First-principles data

When La3Sn (I4/mmm) is calculated with r²SCAN, the cell volume per atom is 32.1 Å^3/atom. Experiment gives La3Sn (Pm-3m) a volume of 33.65 Å³/atom (diffraction).

We ran LDA on NbS (Pm-3m, cubic) and found that its cell volume per atom is 17.8 Å^3/atom. As measured, NbS (P-6m2) has a volume of 15.55 Å³/atom (diffraction).

We ran r²SCAN on B6Nb2Sc (P6/mmm, hexagonal) and found that its cell volume per atom is 9.4 Å^3/atom.

When CGe4Sn3 (P3m1, trigonal) (at 3 GPa) is calculated with r²SCAN, the cell volume per atom is 23.0 Å^3/atom.

We ran PET-OMat-S (machine-learned potential) on CrW5 (P4/mmm, tetragonal) and found that its cell volume per atom is 15.5 Å^3/atom.

We ran PET-OMat-S (machine-learned potential) on SrAgZnGe2 (I-4m2) and found that its cell volume per atom is 21.5 Å^3/atom.

We ran PET-OMat-S (machine-learned potential) on Mn2NbZr (P4/mmm, tetragonal) and found that its cell volume per atom is 15.2 Å^3/atom.

We ran MACE-MPA-0 (machine-learned potential) on CdGeSe4SnZn (Pm, monoclinic) and found that its cell volume per atom is 27.7 Å^3/atom.

We ran r2SCAN+rVV10 on Zr2VB4 (Immm) (-2.4% biaxial strain in the (001) plane) and found that its cell volume per atom is 10.7 Å^3/atom.

When O3SbY (R3m, rhombohedral) is calculated with HSE06, the cell volume per atom is 17.8 Å^3/atom.

We ran r2SCAN+rVV10 on SeTe7W4 (Cm, monoclinic) (under uniaxial strain of +1.6% in the [001] direction) and found that its cell volume per atom is 25.3 Å^3/atom.

When AlPt6Ta (P4/mmm, tetragonal) is calculated with EAM (force field), the cell volume per atom is 15.4 Å^3/atom.

We ran PET-OMAD-S (machine-learned potential) on BiIn2Sb (P-4m2, tetragonal) and found that its cell volume per atom is 36.2 Å^3/atom.

We ran r2SCAN+SOC on Ge3Lu4S4Si (I-42m, tetragonal) and found that its cell volume per atom is 19.4 Å^3/atom.

When Ti6Ga2O (P-3m1) is calculated with r2SCAN+D3(BJ), the cell volume per atom is 14.4 Å^3/atom.

We ran LDA on Sc3WO (Pm-3m) and found that its cell volume per atom is 15.6 Å^3/atom.

When Co2PdY3 (P4/mmm, tetragonal) is calculated with SevenNet-0 (machine-learned potential), the cell volume per atom is 19.6 Å^3/atom.

We ran r²SCAN on Si3Sn (Cmcm, orthorhombic) and found that its cell volume per atom is 23.4 Å^3/atom.

When Ge2NP3 (P21, monoclinic) is calculated with PET-OMAD-S (machine-learned potential), the cell volume per atom is 16.1 Å^3/atom.

We ran r2SCAN+D3(BJ) on As4Se7 (P-1, triclinic) and found that its cell volume per atom is 26.4 Å^3/atom.

When Ga2MnS4 (P-3m1, trigonal) is calculated with rVV10 (remark: not the ground state), the cell volume per atom is 21.3 Å^3/atom. Experimentally, Ga2MnS4 (C2/c) has a volume of 20.77 Å³/atom (diffraction).

We ran HSE06 on tetra-auricupride (AuCu) (under uniaxial strain of -1% in the [110] direction) and found that its cell volume per atom is 14.8 Å^3/atom. In experiments on unstrained AuCu (P4/mmm), the volume is 14.39 Å³/atom (diffraction).

We ran GGA-PBEsol on Ti2RuZn (P4/mmm) (+1% uniaxial strain along [001]) and found that its cell volume per atom is 14.6 Å^3/atom.

When Ce4GeMn4Si3 (I4mm, tetragonal) is calculated with r²SCAN, the cell volume per atom is 18.7 Å^3/atom.